Simulation summary

r2SCAN+rVV10 gives Hg3 I3 N1 (Pm) a calculated smallest direct gap of 0.337 eV. HISS predicts that Bi1 O4 Sb1 (I4₁/a) has a calculated band gap of 4.7 eV. rVV10 gives P2 S1 Se2 (R3̄m) a calculated band gap of 0.2 eV. r2SCAN+D3(BJ) gives Mg2AuAlTe4 (I-42m) (remark: doubtful: it includes the strain energy of another functional's geometry) an energy of formation of -0.7 eV per atom. r2SCAN+rVV10 gives Au1 Ni1 (P4/nmm) (at 2 GPa) a net moment of 0.3 μB per atom. BEEF-vdW gives TlRbSe (F-43m) a calculated band gap of 1.4 eV. rVV10 predicts that SnHgSe2 (R3m) (remark: without LO-TO splitting) has a top optical phonon of 181 cm⁻¹. r2SCAN meta-GGA gives K2 S3 Se1 Ta2 (P3m1) an energy of formation of -1.3 eV per atom. r2SCAN meta-GGA predicts that Ru2Pt (P-62m) has a density of states within about 0.2 eV of the Fermi level of 1.173 states/eV per atom, a Drude plasma energy (mean over directions) of 5.657 eV, a Drude plasma energy (along c) of 5.939 eV, a resistivity times mean free path, ρλ (mean over directions) of 6.126 10⁻¹⁶ Ω m², a resistivity times mean free path, ρλ (in the basal plane) of 7.135 10⁻¹⁶ Ω m² and a resistivity times mean free path, ρλ (along c) of 4.776 10⁻¹⁶ Ω m². MS2 gives Rb1 Sc1 Se2 (R3̄m) (remark: doubtful: it includes the strain energy of another functional's geometry) an energy of formation of -1.7 eV per atom. r2SCAN meta-GGA predicts that Na2 S4 Sn1 Sr1 (I4̄2m) (remark: without LO-TO splitting) has a top optical phonon of 346 cm⁻¹. PET-OMat-S+D3(BJ) (machine-learned potential) predicts that Se2 Zr1 (R3̄m) (under biaxial strain of +1.5% in the (0001) plane) has a volume of 26 Å³ per atom. GGA-PBEsol gives Lu3 S2 Te1 (P3̄m1) a volume of 21 Å³ per atom. SOGGA predicts that L12-ordered Ni₃Co (under biaxial strain of +1.6% in the (001) plane) has a lowest optical phonon at the zone centre (negative if imaginary) of 196.1 cm⁻¹. vdW-DF3-opt2 gives S1 Te2 (Fmmm) a volume of 30 Å³ per atom. r2SCAN meta-GGA gives BeHF (I212121) (-3% biaxial strain in the (100) plane) a volume of 10 Å³ per atom. WC gives Ag1 Au3 (Fmmm) a density of states within about 0.4 eV of the Fermi level of 0.290 states/eV per atom. HISS gives Ba2 Br6 K1 Na1 (R3) (under biaxial strain of -1.5% in the (0001) plane) a calculated band gap of 6.3 eV. DFT-LDA predicts that ordered Cd₀.₄Zn₀.₆O (R3m) has an energy of formation of -1.4 eV per atom. MACE-MPA-0 (machine-learned potential) gives As3 Be2 P1 Pb2 (C2) a bulk modulus of 68 GPa. r2SCAN meta-GGA gives B1 Ga1 Ti1 (P6̄m2) (under biaxial strain of +1% in the (0001) plane) a lowest optical phonon at the zone centre (negative if imaginary) of 109.0 cm⁻¹. As measured, B1 F2 (P21/c) at ambient pressure has a volume of 14.07 Å³/atom (diffraction). HSE06+D3 gives B1 F2 (P2₁/c) (at 2 GPa) (remark: doubtful: it relaxed to a cell whose proportions differ from the given one's by over 8%) a volume of 12 Å³ per atom. DFT-LDA predicts that Mg2 Pb3 S5 (R3̄m) (+1% uniaxial deformation along [11̄00]) has an energy relative to the unstrained cell of 0.569 meV/atom and a uniaxial stress, positive in tension of 0.801 GPa. HSE06 hybrid DFT gives Pb1 Ta2 (I4/mmm) (under biaxial strain of -2.4% in the (110) plane) a density of states within about 0.2 eV of the Fermi level of 0.274 states/eV per atom, a mean Fermi velocity of 6.254 10⁵ m/s, an energy relative to the unstrained cell of 25.75 meV/atom and a mean in-plane stress, positive in tension of -9.418 GPa.